Calculated properties

| compound | space group | case | method | remark | result | experimental value |
|---|---|---|---|---|---|---|
| Cs2NaPb3I9 | P-3m1 | - | DFT (PBE) | - | density 4.375 g/cm³; mean distance to the nearest neighbour 3.399 Å; lattice constant a 9.016 Å; lattice constant c 11.06 Å; mean distance from the Na site to its 12 nearest neighbours 4.439 Å | - |
| Pb4SnSe5 | #139 | (001) biaxial strain, ε∥ = +2%, ε⊥ = 0 | GFN1-xTB (tight binding) | - | energy relative to the unstrained cell 17.04 meV/atom; mean in-plane stress, positive in tension 5.231 GPa | - |
| NaCl-type InAs | - | (111) in-plane biaxial strain of +0.8% | DFT (PBEsol) | without LO-TO splitting | highest zone-center phonon frequency 120 cm⁻¹ | unstrained InAs (F-43m): highest zone-centre phonon = 217 cm⁻¹ (at room temperature, by Raman scattering) |
| 1T-HfS2 | P-3m1 | +3% biaxial strain in the (0001) plane | PBE+D3(BJ) | - | strain normal to the (0001) plane -1.252 % | - |
| anatase-type SnO2 | - | (001) biaxial strain, ε∥ = +2.4%, ε⊥ = 0 | DFT (PBEsol) | - | lowest optical phonon at the zone centre (negative if imaginary) 135.1 cm⁻¹; mean electronic relative permittivity 4.444; long-wavelength refractive index (mean over directions) 2.108 | unstrained SnO2 (P42/mnm): electronic permittivity = 4.05 (average over crystal directions); unstrained SnO2 (tetragonal, P42/mnm): refractive index = 1.996 (at 589 nm) |
| InAl2NP2 | #156 | - | DFT (PBE) | doubtful | shear modulus (Hill average) 34.74 GPa; Young's modulus (Hill average) 91.77 GPa; elastic constant C11 120.5 GPa; elastic constant C12 66.82 GPa; elastic constant C13 51.18 GPa; elastic constant C33 198.2 GPa | - |
| Ba2SnTiO6 | #99 | P4mm before relaxation | rSCAN | - | volume 14 Å³ per atom | - |
| MnPd2Cu | Fm-3m | - | PBE+D2 | - | calculated band gap 0.0 eV | - |
| PtAu | #123 | (110) biaxial strain, ε∥ = +1%, ε⊥ = 0 | PET-OMAD-S (machine-learned potential) | without LO-TO splitting | highest zone-center phonon frequency 166 cm⁻¹ | - |
| CoFe | #221 | - | DFT (LDA) | - | net magnetic moment 2.2 μB per atom | saturation moment per atom = 2.35 μB (CuZn type, 0 K, ordered state) |
| InGaCuO4 | #160 | - | DFT (PBEsol) | - | density of states within about 0.2 eV of the Fermi level 0.334 states/eV per atom; spin polarisation near the Fermi level -84.08 %; largest spin moment on one atom 0.594 μB | - |
| CuCo7 | #123 | (001) in-plane biaxial strain of -1.5% | DFT (LDA) | - | net magnetic moment 1.4 μB per atom | - |
| 2H-CuGaO2 | P63/mmc | -1% biaxial strain in the (0001) plane | DFT (PBE) | - | strain normal to the (0001) plane 0.410 % | - |
| rock-salt TiN | Fm-3m | - | vdW-DF-C09 | - | density of states within about 0.2 eV of the Fermi level 0.404 states/eV per atom; mean Fermi velocity 7.331 10⁵ m/s | - |
| ferroelectric LiNbO3 | #161 | - | DFT (PBE) | - | volume 11 Å³ per atom | volume = 10.62 Å³/atom (293 K, diffraction) |
| NbWS4 | Cm | - | LDA (VWN) | - | density of states within about 0.2 eV of the Fermi level 0.459 states/eV per atom | - |